How well do first-principles methods describe Gd2Te4SO14 (P-1)?

Volume
- expt.: 14.42 Å³/atom (100 K, diffraction)
- calculated, DFT-r2SCAN: 14.76 Å³/atom